According to B3LYP, huebnerite manganese tungstate has an elastic stiffness coefficient c33 of 260 GPa, an elastic stiffness coefficient c44 of 55.7 GPa and an elastic stiffness coefficient c66 of 18.8 GPa. As measured, Ti2Ga (P63/mmc) has a = 4.51 Å (NiAs type). According to PBE+D3, Ti2Ga [P63/mmc] has a length of lattice vector a of 4.465 Å and a c-axis lattice parameter of 5.374 Å. When Be2SiO4 (R-3) is measured, the volume is 8.85 Å³/atom (diffraction). According to r2SCAN meta-GGA, Be2SiO4 [R-3] has an atomic volume of 9 A^3/atom. At the r2SCAN meta-GGA level, 1T-vanadium diselenide shows a ΔE_f of -0.8 eV per atom. In the lab, SrF2 (Fm-3m) shows a volume of 15.54 Å³/atom (diffraction). According to LAK, fluorite-type strontium fluoride has an atomic volume of 16 A^3/atom. Measurements on B4C (rhombohedral boron carbide, R-3m) find a bulk modulus of 233.3 GPa (ceramic, 300 K, resonant ultrasound spectroscopy). At the B3LYP level, boron carbide [Cm] shows a compression modulus of 242 GPa. At the HSE06 hybrid DFT level, barium bismuth indium selenide (Ba2BiInSe5) [Cmc2_1] (structure relaxed with r2SCAN+rVV10) shows a calculated smallest direct gap of 2.09 eV. According to r2SCAN meta-GGA, alpha-lithium zinc phosphate has a high-frequency dielectric constant ε_∞ of 2.57.